DFT results

Formula; Space group; System; Method; Result; experimental value
bismuth tellurium iodide (BiTeI); F-43m; temperature: 300; r²SCAN+rVV10; c-axis κ_lat at room temperature from first-principles Boltzmann transport (r²SCAN) 0.83 W/mK; BiTeI (P3m1): thermal conductivity 1 W/(m K) (polycrystal, 300 K, less the electrons' part, laser flash with Dulong-Petit heat capacity)
Rb2CuZnSiAs3; Pm; -; r²SCAN+rVV10; atomic volume 29.8 Å³ per atom; -
Ag(C3H4N2)2(BF4); P-1; (01-1)-oriented surface; r²SCAN+D4; γ_surf 0.14 J/m²; -
Nb2ReB2; P4/mbm; -; isotropic Eliashberg theory in PBEsol; superconducting transition temperature from isotropic Eliashberg theory 0.6 K; -
PoTe(0001) surface; P-3m1; -; r²SCAN+rVV10; γ_surf 0.18 J/m²; -
Ni2RhIr2(510) surface; Cmcm; -; r2SCAN meta-GGA; γ_surf 2.28 J/m²; -
LiAlSiS4; P-42c; -; r²SCAN+rVV10; magnetic moment per atom 0.00 Bohr magnetons per atom; -
Sc4MgTiOs4; P4/m; gap: HSE06, wavelength: 365, period: 100, width: 30, height: 150; PBEsol, with independent particles; "thin-film refractive index (n) at λ = 365 nm 3.11; extinction coefficient k of the film at 365 nm 3.18"; -
MgSiN2; Pmc21; -; TASK; excess of the minimum direct energy gap over E_g (DFT, TASK functional) 0.00 eV; -
Ca2Y6SbSe7; Fm-3m; -; DFT (PBEsol); magnetic moment per atom 0.00 Bohr magnetons per atom; -
CaCo2O4; P2/m; -; r2SCAN meta-GGA; electronic dielectric permittivity ε_el (r2SCAN meta-GGA) 6.01; -
Ba2AuP; I4_1/amd; -; r²SCAN+rVV10; atomic volume 36.0 Å³ per atom; -
Sn4P3H; R-3m; -; r²SCAN+rVV10; atomic volume 20.0 Å³ per atom; -
LiTaIrGa; F-43m; -; r²SCAN+rVV10; calculated electronic band gap 1.06 eV; -
Li2Ni6IrH9; P-31m; -; r2SCAN meta-GGA; bulk modulus B_0 156 GPa; -
M-LiTa3O8; -; -; HSE06 hybrid DFT; magnetic moment per atom 0.00 Bohr magnetons per atom; -